DFT results

r2SCAN+rVV10 run on Cs8AuTl3In5Ga3 [R3c] finished: bulk modulus = 14 GPa
DFT-PBEsol run on Sc2Nb3VN6 [P63/mcm] finished: shear modulus = 189 GPa, Young's modulus = 465 GPa
DFT (r2SCAN) run on NbVO5 [Cc] finished: shear modulus = 64 GPa, Young's modulus = 162 GPa
DFT (r2SCAN) run on α-B2O3 [P3121] finished: density = 2.52 g/cm³, energy above competing phases = -1284 meV/atom, cohesive energy = 6.72 eV/atom [experiment: density 2.56 g/cm³ (B2O3-I (hexagonal)), cohesive energy 6.4718 eV per atom (hexagonal, 0 K)]
DFT (r2SCAN) run on Mo7Si3 [P2/m] finished: formation energy = -0.18 eV per atom
DFT (r2SCAN) run on KCo2Te2 [Cmmm] finished: net magnetic moment = 0.00 μB per atom
DFT (r2SCAN) run on U2TiC2 [Pm] finished: computed band gap = 0.00 eV
r2SCAN+U+rVV10 run on CoSnF7 [P21/c] finished: volume = 12.4 Å³ per atom
r2SCAN+U run on CrVO3 [R3c] finished: density = 5.05 g/cm³, energy above competing phases = 8 meV/atom
r2SCAN+U run on GaAlVO4 [Imma] finished: density = 5.03 g/cm³
AFQMC on cohesion (with the RPA's size correction) run on BaPoO3 [Imma] finished: cohesive energy by AFQMC = 4.47 eV per atom, share of the cohesive energy that comes from correlation = 57 %
r2SCAN+rVV10 run on Y3RuSb6 [P21] finished: states at Fermi level = 0.11 per eV per atom
r2SCAN+D4 run on Nb2VSe8S [P21/m], (001) surface finished: surface energy = 0.24 J/m²
DFT (r2SCAN) run on Ti5Sn2Si [I4/mcm] finished: volume = 17.4 Å³ per atom
r2SCAN+rVV10 run on NaCdBi [F-43m], (331)-oriented surface finished: surface energy = 0.56 J/m²
DFT (r2SCAN) run on Cu3BO6 [Pnma] finished: shear modulus = 97 GPa, Young's modulus = 249 GPa
r2SCAN+U+rVV10 run on Cu6Tc5O16 [C2] finished: volume = 13.9 Å³ per atom
r2SCAN+D4 run on 1T-TiSe2 [P-3m1] finished: net magnetic moment = 0.00 μB per atom
r2SCAN+U run on SrCo2GeO6 [R-3c] finished: density = 5.09 g/cm³, energy above competing phases = -17 meV/atom
the learned potential PET-MAD, at its own relaxed structure and not DFT's run on GaO [Pnnm] finished: volume in a learned potential, at its own relaxed structure = 15.02 Å³ per atom, formation energy in a learned potential, at its own relaxed structures = -1.710 eV per atom, energy above rivals in a learned potential, at its own relaxed structures = 35 meV per atom
r2SCAN+U run on Fe6InRh5O18 [P-31m] (remark: the magnetic order is undecided) finished: lead of parallel spins over the best other order = -247 meV per magnetic atom
r2SCAN+rVV10 run on In5Se6 [C2/m] finished: shear modulus = 26 GPa, Young's modulus = 68 GPa
DFT (r2SCAN) run on Mn3Si [I4/mmm] finished: largest atomic moment = 3.33 μB, magnetisation = 0.26 T, size of the spin polarisation at Fermi level = 77 %, lead of parallel spins over the best other order = -159 meV per magnetic atom [experiment: Mn3Si (Fm-3m): ordered moment 0.19 μB (single crystal, for Mn, single-crystal neutron diffraction)]
DFT (r2SCAN) run on Ba2Al2Te5 [P1] finished: density = 4.49 g/cm³, energy above competing phases = 160 meV/atom, cohesive energy = 3.67 eV/atom
r2SCAN+rVV10 run on BeSnBi2 [I-42d] finished: net magnetic moment = 0.00 μB per atom
DFT (r2SCAN) run on Ca4P2Se [Cc] finished: density = 2.96 g/cm³, energy above competing phases = -8 meV/atom, cohesive energy = 4.14 eV/atom
r2SCAN+U run on MnFe2IrO6 [R-3] finished: density = 7.13 g/cm³, energy above competing phases = 90 meV/atom, states at Fermi level = 0.15 per eV per atom
r2SCAN+U with spin-orbit coupling run on MnThO3 [Pnma] finished: canting angle = 0.51 °, weak moment per magnetic atom = 0.041 μB
DFT (r2SCAN) run on CoGaGe2 [R-3m] finished: density = 6.42 g/cm³, energy above competing phases = 121 meV/atom, cohesive energy = 3.81 eV/atom, states at Fermi level = 0.37 per eV per atom
r2SCAN+rVV10 run on SnMoSe5 [P1] finished: net magnetic moment = 0.00 μB per atom
DFT (r2SCAN) run on Zn2SiO4 [Pnma] finished: density = 5.02 g/cm³, energy above competing phases = 63 meV/atom, cohesive energy = 4.91 eV/atom [experiment: Zn2SiO4 (willemite, R-3): density 4 g/cm³ (specific gravity of mineral)]
r2SCAN+D4 run on Bi2Se5 [Pmmn] finished: computed least direct gap = 0.63 eV